Benchmark for C18H18O4 (P-1)

Volume: calculated: r2SCAN+rVV10 8.84 Å³/atom | measured: 9.37 Å³/atom (190 K, diffraction)